First-principles data

MACE-MPA-0 (machine-learned potential) predicts that CoMnNi6 (space group R-3m, no. 166) has a C11 of 326.8 GPa, a C12 of 146.2 GPa, a C13 of 89.35 GPa, a C33 of 369.8 GPa and a C44 of 39.41 GPa.
PBEsol gives CaS6Sb2Ti (space group R3, no. 146) a mass per unit volume of 3.798 g/cm³, an average nearest-neighbor distance of 2.507 Å, a lattice parameter a of 6.708 Å, a unit cell dimension c of 17.63 Å and a ⟨dNN⟩ (Ca site, 6-fold coordination) of 2.784 Å.
MS2 gives antimony (space group P6_3/mmc, no. 194) a volume of 28 Å3/atom. Experiment gives Sb (R-3m) a volume of 30.14 Å³/atom (diffraction).
PET-MAD-S 1.6 (machine-learned potential) predicts that rock-salt scandium mononitride (space group Fm-3m, no. 225) (biaxial ε∥ = +2.4%, (001) plane) (remark: without LO-TO splitting) has a highest optical phonon frequency at Γ of 396 cm-1. Measurements on ScN (Fm-3m) find a highest zone-centre phonon of 340.7 cm⁻¹ (film, spectroscopic ellipsometry).
TPSS gives HfPtSe2Te2 (space group P2/m, no. 10) (remark: doubtful) a N(E) within ~0.2 eV of EF of 0.259 states/eV per atom.
revPBE+D3(BJ) predicts that calcium selenate (space group F-43m, no. 216) (remark: doubtful) has a directionally averaged hole effective mass (harmonic mean) of 1.899 m₀.
PW91 gives β-IrTi (space group Pm-3m, no. 221) a N(E) within ~0.2 eV of EF of 1.722 states/eV per atom.
r²SCAN gives tungsten trisulphide (space group Pm-3m, no. 221) (biaxial ε∥ = +3%, (001) plane) (remark: without LO-TO splitting) a highest optical phonon frequency at Γ of 359 cm-1.